Computed values

MgCd₂SeTe₂ (No. 8) was studied in HSE06@PBE, where its computed lowest direct band-gap energy E_dir equals 1.835 eV.
Within PBEsol, Fe₂NiSi (No. 216) is found to have a total magnetic moment per atom of 1.1 Bohr magnetons per atom. As measured, it has a saturation moment per atom of 1.025 μB (inverse Heusler, Hg2CuTi type, SQUID magnetometry).
MgSnGe₂O₄ (No. 107) (at 1.5 GPa) was studied in LDA, where its volume equals 14 Å3/atom.
V₂MnFe (No. 123) was studied in PBEsol, where its D_calc equals 7.764 g/cm3, its ⟨dNN⟩ equals 2.450 Å, its length of lattice vector a equals 2.838 Å, its c-axis length equals 5.647 Å and its mean distance d_avg of the 8 nearest atoms from the Fe site equals 2.462 Å.
Within r2SCAN, RbThCuS₃ (No. 63) is found to have an electron band mass of 1.05 m0.
Ca₂HgSb (No. 225) (biaxially strained by +3% in the (111) plane) was studied in PBEsol, where its volume equals 28 Å3/atom.
Al (aluminium) was studied in PBEsol, where its elastic tensor component C44 equals 39.91 GPa. Experiment gives it a C44 of 28.4 GPa (fcc, single crystal, 298 K).
Within PBE+D3(BJ), AlN (aluminium nitride) (-1.6% uniaxial deformation along [112̄0]) is found to have an electron band mass of 0.36 m0.
Within HSE06, a sheet of PbO is found to have an ionisation energy of 5.4 eV.
A two-dimensional (2D) nanosheet of GeSe (germanium(II) selenide) was studied in revPBE (remark: doubtful), where its electron band mass equals 0.20 m0.
Within r2SCAN, GeCP2H5I3 (Amm2) (remark: doubtful) is found to have a c-axis length of 10.45 Å.
BiAlO₃ (No. 160) was studied in MACE-MPA-0 (machine-learned potential), where its E_f equals -2.2 eV/atom.
Within rSCAN, a two-dimensional (2D) nanosheet of WPCl (isotropic in-plane strain of +1%) is found to have a strain-induced change in total energy of 2.258 meV per atom and an average in-plane stress (tensile positive) of 1.394 N/m.
Within PET-OMat-S (machine-learned potential), NaLuO₂ (No. 166) is found to have a volume of 13 Å3/atom.
Within PBEsol, ordered AlAs₀.₈₇₅Sb₀.₁₂₅ (No. 25) is found to have a length of lattice vector a of 4.064 Å, a lattice parameter b of 8.132 Å, a c-axis length of 11.46 Å, a D_calc of 3.780 g/cm3 and a ⟨dNN⟩ of 2.470 Å.
Within rev-vdW-DF2, GeSiCSn (No. 160) is found to have an E_f of 0.4 eV/atom.
Within RPBE, Tl₂KVF₆ (No. 225) (remark: doubtful: it includes the strain energy of another functional's geometry) is found to have an E_f of -2.4 eV/atom.
Within PBE+U, Eu₅Re₃Zn₂ (No. 199) is found to have an E_f of 0.7 eV/atom.
Within Tersoff (force field), GaAs (gallium monoarsenide) ((001) in-plane biaxial strain of -2.4%, no out-of-plane cell relaxation) is found to have a frequency of the lowest Γ-point optical mode (negative values denote imaginary frequencies) of 369.9 1/cm.
LaSb₅O₁₂ (No. 166) (biaxially strained by +2.4% in the (0001) plane) was studied in CHGNet 0.3.0+D3(BJ) (machine-learned potential), where its volume equals 14 Å3/atom. As measured, unstrained LaSb5O12 (R-3m) has a volume of 13.96 Å³/atom (293 K, diffraction).
Within PBEsol, a two-dimensional (2D) nanosheet of WSSe is found to have a length of lattice vector a of 3.208 Å, a lattice parameter b of 5.549 Å, a ⟨dNN⟩ of 2.438 Å and a separation of the outermost nuclei along the surface normal of 3.383 Å.
HfVN₂ (No. 187) was studied in PBEsol, where its length of lattice vector a equals 2.933 Å, its c-axis length equals 5.295 Å, its D_calc equals 10.84 g/cm3, its ⟨dNN⟩ equals 2.121 Å, its shortest center-to-vertex distance in the Hf coordination polyhedron equals 2.210 Å and its distance from Hf to its farthest first-shell neighbor equals 2.210 Å.
Within MACE-MPA-0 (machine-learned potential), Fe₂CoNiB₄ (No. 6) is found to have an E_f of -0.3 eV/atom.
Li₂Hf₂O₅ (No. 123) was studied in PBE (remark: doubtful), where its hole effective mass (harmonic mean over directions) equals 1.727 m0.